First-principles data

Calculations on the (001) surface of ordered Rb0.5Li0.5F in C2/c, no. 15 (t_film = 11.6 Å) with HSE06@PBE yield an E_vac − E_CBM of 0.74 eV.

Calculations on a neutral In vacancy in spinel ZnIn2O4 in Fd-3m (28-atom cell) with PBE+D3 yield a theoretical widest DOS gap near the Fermi level EF of 0.906 eV and a theoretical energy of the lowest unoccupied state relative to the highest occupied state of 0.000 eV.

With PBE, we obtain for Mg substituting for In in CuAu-ordered InGaP2 in P-4m2 (1 in 8) (remark: doubtful) a substitutional energy of 0.08 eV.

With r2SCAN, we obtain for a neutral vacant Al site (site 1 of 2) in Sc2InAl2N5 in R3m, no. 160 (supercell size: 40 atoms, reference: pure elements) (remark: doubtful: it includes the strain energy of another functional's geometry) a formation energy E_f of 8.25 eV.

In experiments on Cu2O (cuprite, Pn-3m), the electron affinity is 3.2 eV. With vdW-DF-C09, we obtain for the (111) surface of cuprite Cu2O (t_film = 10.0 Å) an E_vac − E_CBM of 4.42 eV.

With PBE, we obtain for TiMnZnPb in Pmm2, no. 25 a density of states within about 0.2 eV of the Fermi energy of 0.807 states/eV per atom, a spin polarization ratio near the Fermi energy of 10.10 % and a largest atomic spin magnetic moment of 2.896 Bohr magnetons.

Calculations on the (010) surface of Ga4AlPAs4 in Cm, no. 8 (t_film = 4.0 Å) with PBEsol yield a theoretical band gap Eg of 1.63 eV.

Calculations on a 2D slab of Hf3SnS6Se2 with r2SCAN yield a mean distance to the closest neighbouring atom of 2.549 Å, a geometric thickness (center to center of the outermost atoms) of 3.289 Å, a length of lattice vector a of 7.395 Å, a unit-cell parameter b of 25.50 Å, a mean nearest-neighbour (NN) distance of tin for a coordination number of 6 of 2.609 Å and a mean nearest-neighbour (NN) distance of hafnium for a coordination number of 6 of 2.581 Å.

With r2SCAN, we obtain for Hg substituting for Na (site 1 of 2) in Na2H6SeSO10 in P1 (1 in 4) a theoretical widest DOS gap near the Fermi level EF of 2.282 eV and a theoretical energy of the lowest unoccupied state relative to the highest occupied state of 0.575 eV.

With r2SCAN, we obtain for the (110) surface of Nb2WCrN2 in P4mm, no. 99 (t_film = 8.7 Å) (remark: doubtful) a density of states within about 0.2 eV of the Fermi energy of 0.403 states/eV per atom.

With LDA, we obtain for SnGeSSe in Pm, no. 6 (remark: doubtful) an effective mass of electrons of 0.41 mₑ.

Calculations on Fe2Ni3Zn in Pmmm, no. 47 with PBEsol yield a length of lattice vector a of 2.508 Å, a unit-cell parameter b of 3.491 Å and a unit-cell edge length c of 7.522 Å.

Calculations on Sb incorporated on the Sn sublattice in SnSi5C6 in R3, no. 146 (1/4 substitution) with PBEsol yield a substitutional energy of 2.18 eV.

Experimentally, YGe (Cmcm) has a band gap of 0 eV (metallic, no gap). With PBEsol, we obtain for CrB-type YGe in Cmcm, no. 63 a theoretical band gap Eg of 0.00 eV.

Calculations on the (10-10) surface of Ir3CuCo2Al6 in P-3m1, no. 164 (t_film = 3.6 Å) with PBE yield a surface formation energy of 2.13 J/m².

Calculations on SbTaS2Se2 in P-6m2 with PBE yield a density of states within about 0.4 eV of the Fermi energy of 0.548 states/eV per atom.

With PET-OMat-S (machine-learned potential), we obtain for CoAgSn2 in Pmn21, no. 31 a V/N of 19.3 Å3/atom.

With optB86b-vdW, we obtain for the (001) surface of PdSe2 in Pa-3 (6.2 Å film) a density of states within about 0.2 eV of the Fermi energy of 0.254 states/eV per atom.

With PBE, we obtain for a neutral Mo vacancy in HfMoC in P3m1 (27-atom cell, from the pure elements) a formation energy E_f of 3.82 eV.

With EAM (force field), we obtain for FePd2Pt in Fmmm, no. 69 a GH of 63.22 GPa, a Hill Young's modulus EH of 173.6 GPa, a Γ-point frequency of the computational cell's topmost phonon branch of 234.7 1/cm and an energy relative to the composition-weighted average of FePd3 and FePt3 in their Pmmm forms of 26.32 meV per atom.

Calculations on a neutral vacant Pd site (next to 3 Ag, 3 Pd and 5 Sn) in Pd2AgSn2 in P3m1, no. 156 (30-atom supercell) with rSCAN yield a density of states within about 0.4 eV of the Fermi energy of 0.313 states/eV per atom.

With WC, we obtain for the (11-20) surface of NaBiS2 in R-3m, no. 166 (t_film = 6.0 Å) an E_vac − E_CBM of 4.00 eV.

In experiments on MoTe2 (P63/mmc), the ionisation energy is 4.9 eV ((0001) face, photoemission). Calculations on a 2D slab of hexagonal MoTe2 (thickness of 4 layers) with optB88-vdW yield a valence band maximum below the vacuum level of 4.98 eV.

With rev-vdW-DF2, we obtain for Ag substituting for Zn in NiZnSn2 in P-3m1 (under -2% of biaxial strain in the (0001) plane, 11.1% Ag) a density of states within about 0.4 eV of the Fermi energy of 0.393 states/eV per atom.

With rSCAN, we obtain for a neutral Se vacancy in Zn2SSe in C222 (under +0.75% of biaxial strain in the (110) plane ({100} on the underlying cubic axes), 32-atom cell, from the pure elements) (remark: doubtful: it includes the strain energy of another functional's geometry) a formation energy E_f of 4.04 eV.

Calculations on a 2D slab of ordered FeSe0.75S0.25 with LDA (remark: doubtful: the cell and its end members may not have kept one structure) yield a ΔE_mix vs. isostructural 2D FeS and 2D FeSe of -4.941 meV per atom.

With PBE, we obtain for a thin film exposing the (010) face of CaF2 (around 8 angstroms thick, outermost fluorine swapped out for hydrogen) a valence band maximum below the vacuum level of 5.40 eV.

Calculations on the (001) surface of ordered Hf0.2Ti0.8N in Immm, no. 71 (t_film = 22.9 Å) with PBE yield a density of states within about 0.2 eV of the Fermi energy of 0.450 states/eV per atom.

With RPBE, we obtain for the (100) surface of SnSiO4 in Pmn21 (7.5 Å film) an E_vac − E_CBM of 5.81 eV.

With r2SCAN+D3(BJ), we obtain for W4As4IBr3 in Pm, no. 6 a density of states within about 0.4 eV of the Fermi energy of 0.398 states/eV per atom and an energy relative to the composition-weighted average of WAsI and WAsBr in their Pm forms of 8.620 meV per atom.

Calculations on a neutral Nb-on-Ta antisite (3-fold site) in Ta2NbN3 in P-6 (36-atom cell, from the pure elements) with LDA (remark: doubtful: it includes the strain energy of another functional's geometry) yield a formation energy E_f of 0.00 eV.

Calculations on the (110) surface of zinc-blende GaN in F-43m (8.0 Å film) with PBE yield a mean distance to the closest neighbouring atom of 1.922 Å, a film thickness t from the outermost nuclear positions of 6.503 Å and a smallest interatomic separation of 1.861 Å.